First-principles data

| formula | symmetry | functional | calculated VBM–CBM gap [eV] | expt. |
|---|---|---|---|---|
| As2Ni2Sr | Fmmm | DFT-PBE | 0.0 | As2Ni2Sr (I4/mmm): band gap 0 eV (a metal, no gap) |